PBEsol run on L-Mg2NF, -2% biaxial strain in the (110) plane finished: a-axis lattice constant = 4.157 Å, unit cell dimension c = 9.816 Å, density = 3.197 g cm⁻³, mean nearest-neighbour distance = 2.107 Å, shortest Mg–neighbor distance in the first coordination shell = 2.107 Å, longest Mg bond length in the first coordination shell = 2.111 Å; vs measured: unstrained Mg2NF (I41/amd): a = 4.186, c = 10.042 Å (diffraction); unstrained Mg2NF (tetragonal, I41/amd): density = 3.07 g/cm³ (X-ray density, powder X-ray diffraction)
PET-MAD-S 1.6 (machine-learned potential) run on Cu2Ag2LaMg in P-3m1, no. 164 finished: single-crystal elastic constant C44 = 22.10 GPa, Poisson's ratio νH in the Hill approximation = 0.355, polycrystalline P-wave velocity = 3.844 km/s, transverse sound velocity vt of the polycrystalline aggregate = 1.823 km/s, θD from the mean sound velocity = 226.7 K